DFT results

AuZn [P4/nmm] | r2SCAN | crystal density: 13.46 g/cm^3 | average nearest-neighbor distance: 2.639 Å | unit-cell parameter a: 3.435 Å | length of lattice vector c: 5.484 Å | mean distance between the zinc site and the 10 closest atoms: 2.766 Å
InGaN2 [R3m], -1% biaxial strain in the (0001) plane | HSE06 | theoretical Eg: 1.27 eV [experimental value: In0.5Ga0.5N (alloy, wurtzite, P63mc): band gap = 1.75 eV (film, 295 K, optical absorption)]
Ga5AlN4P2 [P3m1] | r2SCAN | E_f: -0.46 eV/atom
CsCl-type BaTe | HSE06 | theoretical Eg: 1.48 eV
CdZnHg₂STe₃ [Amm2], (001) plane strained biaxially by -1.6% | r2SCAN | distance from Te to its farthest first-shell neighbor: 2.841 Å | (001) out-of-plane strain: 2.119 %
MgCu₂Ga [P4/mmm] | r2SCAN | frequency of the lowest Γ-point optical mode (negative values denote imaginary frequencies): 90.87 1/cm
InGa₂AlSbAs₃ [Amm2] | r²SCANh (remark: doubtful: it includes the strain energy of another functional's geometry) | ΔH_mix relative to InGa₂AlSb₄ (Amm2) and InGa₂AlAs₄ (Amm2): 47.85 meV atom⁻¹
Cs₆H₄IBr [C2/m] | r²SCAN+rVV10 | ΔH_mix relative to Cs₃H₂Br (P3̄m1) and Cs₃H₂I (P3̄m1): 2.338 meV atom⁻¹
GaBP2 [P-4m2] | LDA | volume per atom: 15.4 Å^3/atom
Cr₂IrAu₅ [I4/mmm] | PET-OMat-S (machine-learned potential) (remark: without LO-TO splitting) | highest phonon wavenumber at q = 0 (without LO–TO splitting): 197 1/cm
Ga₃NAs₂ [P3m1], (101̄0) plane strained biaxially by +2.4% | r2SCAN | length of lattice vector c: 9.449 Å | crystal density: 5.332 g/cm^3 | average nearest-neighbor distance: 2.201 Å | minimum distance from Ga to its nearest neighbors: 1.959 Å | distance from Ga to its farthest first-shell neighbor: 2.494 Å | (101̄0) out-of-plane strain: -1.775 %
Zr2CuZn [P4/mmm], on the lattice of Zr2AuZn | AM05 | DOS within ~0.2 eV of EF: 1.131 states/eV per atom | average vF: 3.171 10⁵ m/s
As₂O₃ [P31c], pressure: 7.5 GPa | r2SCAN | frequency of the lowest Γ-point optical mode (negative values denote imaginary frequencies): 78.29 1/cm | average ε∞: 5.005 | directionally averaged long-wavelength refractive index: 2.237 | extraordinary minus ordinary refractive index: 0.216 [experimental value: As2O3 (claudetite) at ambient pressure: refractive index = 1.92 (at 589 nm, anisotropic crystal); As2O3 (claudetite, P21/c) at ambient pressure: size of the birefringence = 0.14 (greatest minus least index)]
Na₂CdGeTe₂Se₂ [C2] | r2SCAN | E_f: -0.69 eV/atom
BeCd₃S₂Se₂ [R3m] | PBEsol | theoretical Eg: 0.00 eV
InOF [P2₁/c] | r²SCAN+SOC | volume per atom: 12.6 Å^3/atom [experimental value: InOF (Fddd): volume = 12.48 Å³/atom (diffraction)]
Zr₄Ta₃TiGe₄ [I4̄2m] | PBEsol | theoretical Eg: 0.00 eV
Sr₃PdAs₄ [Immm], (001) plane strained biaxially by +2.4% | PBEsol | frequency of the lowest Γ-point optical mode (negative values denote imaginary frequencies): 49.40 1/cm
Rb₂Cd₂SnTe₄ [C2/m] | PBEsol (remark: without LO-TO splitting) | highest phonon wavenumber at q = 0 (without LO–TO splitting): 161 1/cm
Sc₃Cu₂Sn₃ [P6̄2m] | HSE06 | DOS within ~0.2 eV of EF: 0.537 states/eV per atom
Al₅P₂As₂Bi [R3m] | optB88-vdW | G_VRH: 36.77 GPa | isotropic Young's modulus in the Voigt–Reuss–Hill (VRH) scheme: 92.48 GPa | elastic stiffness coefficient c11: 117.8 GPa | elastic stiffness coefficient c12: 39.30 GPa | elastic stiffness coefficient c13: 31.36 GPa | elastic stiffness coefficient c33: 132.7 GPa
Cs2AuPbF6 [Fm-3m] | PBEsol (remark: without LO-TO splitting) | highest phonon wavenumber at q = 0 (without LO–TO splitting): 339 1/cm
SrCaAuGa [R3m], constrained to the SrCaRhGa lattice | r2SCAN | ab-plane ρ × λ: 14.64 10⁻¹⁶ Ω m² | product of resistivity and electron mean free path along the c direction: 24.64 10⁻¹⁶ Ω m²
RuPt [P4/mmm], under +5.4% shear between [100] and [001] | SCAN | theoretical Eg: 0.00 eV